Calculated properties

* copper(II) selenide (P4$_2$/mmc): PBE+D4 mean atomic volume 20.8 Å3/atom [experimental value: CuSe (P63/mmc): volume = 19.31 Å³/atom (diffraction)]
* GeSSe (P3m1): PBE+D3 (remark: doubtful: the gap is so narrow that the bands may be crossed or inverted) computed minimum direct band gap 0.737 eV
* YPt$_3$B (Pm$\bar{3}$m): SCAN density of states N(E) averaged over approximately E$_F$ ± 0.2 eV 0.533 states/eV per atom
* cubic boron phosphide: PBE0@PBE computed minimum direct band gap 4.976 eV [experimental value: BP (F-43m): smallest direct gap = 4.25 eV (film, photo- and electroreflectance)]
* TaWTe4, sheet, +3% biaxial strain in its plane: PET-OMat-S (machine-learned potential) energy relative to the unstrained structure 14.84 meV per atom, average in-plane stress (tensile positive) 2.048 N/m
* In2NSb (Cm), -3.6% uniaxial strain along [100]: DFT (PBEsol) (remark: doubtful: the average over energy may be far from the value at the Fermi level itself, and can even change the other way) density of states N(E) averaged over approximately E$_F$ ± 0.2 eV 0.183 states/eV per atom
* NaLaSn$_2$S$_6$ (P4/mmm): DFT (PBEsol) density of states N(E) averaged over approximately E$_F$ ± 0.2 eV 0.179 states/eV per atom
* AsCuS2 (P3m1): DFT (PBEsol) (remark: doubtful) CBM effective mass 0.16 m₀
* FeB-type titanium monosilicide (Pnma), +3.6% biaxial strain in the (001) plane: DFT (PBEsol) (remark: doubtful) density of states N(E) averaged over approximately E$_F$ ± 0.2 eV 0.315 states/eV per atom
* Co$_3$Cu (C2/m): MACE-MPA-0 (machine-learned potential) G$_{VRH}$ 88.25 GPa, modulus of elasticity (Hill average) 228.2 GPa, Poisson's ratio (Hill) 0.293, isotropic aggregate V$_P$ 5.818 km s⁻¹, polycrystalline transverse sound velocity 3.148 km s⁻¹, elastic Debye temperature θ$_D$ 467.4 K
* Zn$_4$Se$_3$O (P$\bar{4}$3m): DFT (PBE) calculated density 5.251 g/cc, average nearest-neighbour interatomic distance 2.233 Å, lattice parameter a 5.459 Å, average of the 4 shortest interatomic distances from the Se site 2.467 Å
* HfTaMoC3 (P-3m1), P-3m1 order with 33% unlike pairs: DFT (PBEsol) enthalpy of formation -0.57 eV per atom
* Cd2Sn2C3 (R3m): SevenNet-l3i5 (machine-learned potential) stiffness matrix element C11 116.0 GPa, stiffness matrix element C12 103.9 GPa, stiffness matrix element C13 66.63 GPa, stiffness matrix element C33 160.3 GPa, stiffness matrix element C44 -39.58 GPa
* IrMn (P4/mmm), -3% uniaxial strain along [110]: DFT (PBEsol) density of states N(E) averaged over approximately E$_F$ ± 0.2 eV 0.962 states/eV per atom, average Fermi velocity 4.941 10⁵ m/s, spin polarisation of the electronic states near the Fermi level 11.65 %
* LiMg$_2$O$_4$ (Imma): DFT (r2SCAN) mean atomic volume 9.7 Å3/atom
* B2 ruthenium aluminide (Pm$\bar{3}$m): DFT-LDA density of states N(E) averaged over approximately E$_F$ ± 0.2 eV 0.767 states/eV per atom, average Fermi velocity 5.718 10⁵ m/s